r2SCAN predicts that the point defect Hg(Ga) in ordered Ga0.5Al0.5BN2 (P3m1, #156) (site fraction 1/4) (remark: doubtful) has a net spin moment of the cell of 1 μB and a largest spin moment on one atom of 0.121 μB. PBEsol predicts that As substituting for Si (next to 6 Co and 3 Ti) in TiCoSi (P-62m) (16.7% As) has a density of states within about 0.4 eV of the Fermi level of 0.757 states/eV per atom. PBE predicts that the point defect Li(i)⁰ in NbKO3 (Pm, #6) (30-atom supercell) has a calculated gap between filled and empty levels of 0.000 eV. r²SCAN+D3(BJ) gives the point defect P(Se) (site 2 of 7) in Pt3TiSSe7 (Pm, #6) (site fraction 1/14) a substitution energy of 0.62 eV. PW91 gives Sn4CuAu3 (C2/m, #12) (remark: doubtful: it includes the strain energy of another functional's geometry) a formation energy of -0.04 eV/atom. PET-OMat-S (machine-learned potential) gives a rock-salt LaTe(001) slab (Fm-3m, #225) (9.7 Å thick film) a surface energy of 0.33 J/m2. rev-vdW-DF2 predicts that GeSb2Se2Te2 (R3m, #160) has a mean electron effective mass of 0.14 m_e. r2SCAN predicts that the point defect Ga(i)⁰ in Ga3Pd2La (P6/mmm, #191) (36-atom supercell) has a density of states within about 0.4 eV of the Fermi level of 0.350 states/eV per atom. HSE06@PBE predicts that a NbYO4(001) slab (P2/c, #13) (7.9 Å thick film) has a calculated band gap of 5.62 eV. As measured, bulk NbYO4 (monoclinic fergusonite, C2/c) has a band gap of 4.56 eV (powder, 300 K, diffuse reflectance). PET-MAD-S 1.6 (machine-learned potential) gives a zinc-blende GaAs(110) slab (4.1 Å thick film) a surface energy of 0.55 J/m2. Experimentally, it has a surface energy of 0.73 J/m² (single crystal, (110) face, indentation bend fracture). BLYP predicts that an IrRu(11-20) slab (P-6m2, #187) (4.1 Å thick film) (remark: doubtful: it includes the strain energy of another functional's geometry) has a surface energy of 2.24 J/m2. PET-OMat-S (machine-learned potential) predicts that ordered Al1.5In4.5S7 (Pm, #6) has a shear modulus (Hill average) of 15.33 GPa, a Young's modulus (Hill average) of 39.65 GPa and a highest zone-centre vibration of the computed cell of 356.8 cm⁻¹. r2SCAN predicts that ordered Ba0.5Sr0.5Hf0.5Ti0.5O3 (Pmmm, #47) has a formation energy of -3.58 eV/atom. PBEsol predicts that CuAl2 (P-3m1, #164) has a volume of 14.4 Å³/atom. As measured, CuAl2 (I4/mcm) has a volume of 14.96 Å³/atom (diffraction). PBEsol predicts that the point defect v(Si)⁰ (site 2 of 2) in PdPtSi2 (Pmn21, #31) (32-atom supercell) has a density of states within about 0.4 eV of the Fermi level of 0.249 states/eV per atom. r2SCAN gives the (111) surface of NiSi2 (Fm-3m) (6.3 Å film) a density of states within about 0.2 eV of the Fermi level of 0.423 states/eV per atom. PET-OMAD-S+D3(BJ) (machine-learned potential) predicts that an ordered Zn0.5Hg0.5Te(11-20) slab (R3m, #160) (6.8 Å thick film) has a surface energy of 0.46 J/m2. PBE gives ordered Sn0.25Ge0.25Si0.5O2 (P1, #1) an energy of mixing from GeSiO4 and SnSiO4 in the Cc structure of -1.615 meV/atom. PBE predicts that CsCNS (Pnma, #62) has a calculated widest gap near the Fermi level of 4.260 eV and a calculated gap between filled and empty levels of 4.260 eV. PBEsol predicts that Ag3Ca3SbP2 (P-62m, #189) has a shear modulus (Hill average) of 40.40 GPa, a Young's modulus (Hill average) of 101.6 GPa, an elastic constant C11 of 124.5 GPa, an elastic constant C12 of 45.42 GPa, an elastic constant C13 of 41.92 GPa and an elastic constant C33 of 120.7 GPa. PBE+D3(BJ) predicts that a 2D sheet of delta-GaSe (P63mc, #186) (3L) has a hole mass (harmonic mean over directions) of 1.781 m_e. PBE predicts that the point defect Si(Ir)⁰ in Co3IrGeSi3 (R3, #146) (32-atom supercell) has a mean outward shift of the defect site's first shell of neighbours of -0.061 Å and a largest shift of a host atom of 0.322 Å. PBE+D3(BJ) gives a sheet of Janus SnSSe (P3m1) (4 layers) a calculated band gap of 0.46 eV. Experimentally, SnSSe (alloy, P-3m1) has a band gap of 1.59 eV (nanostructure, diffuse reflectance). PET-OMAD-S (machine-learned potential) predicts that GaSbP6 (R3m, #160) has a volume of 18.8 Å³/atom. BLYP predicts that a TiSiO4(100) slab (Cmmm, #65) (15.7 Å thick film) has a calculated band gap of 0.89 eV. PBE predicts that MgLi2 (I4/mmm, #139) has a formation energy of -0.05 eV/atom. r²SCAN+SOC gives a W3Ge2Si4(100) slab (C2/m, #12) (11.9 Å thick film) a work function of 4.75 eV. PBEsol gives a Mo2W(010) slab (Fmmm, #69) (8.9 Å thick film) a mean distance to the nearest neighbour of 2.657 Å, a distance between the film's outermost nuclei of 6.538 Å and a shortest distance between two atoms of 2.653 Å. PBE gives the (110) surface of rock-salt TiC (Fm-3m) (19.9 Å film) a work function of 3.93 eV. When the (110) surface of TiC (Fm-3m) is measured, the work function is 3.7 eV ((110) face). optB88-vdW gives a 2D sheet of ZrYCl2 (R3m, #160) (1 monolayer) (remark: doubtful: it includes the strain energy of another functional's geometry) a formation energy of -1.49 eV/atom. PBEsol gives a Li4PH(001) slab (I41/a, #88) (15.1 Å thick film) a calculated band gap of 1.23 eV. PBE+rVV10L gives Al5GaN3As3 (P3m1, #156) a density of states within about 0.4 eV of the Fermi level of 0.087 states/eV per atom.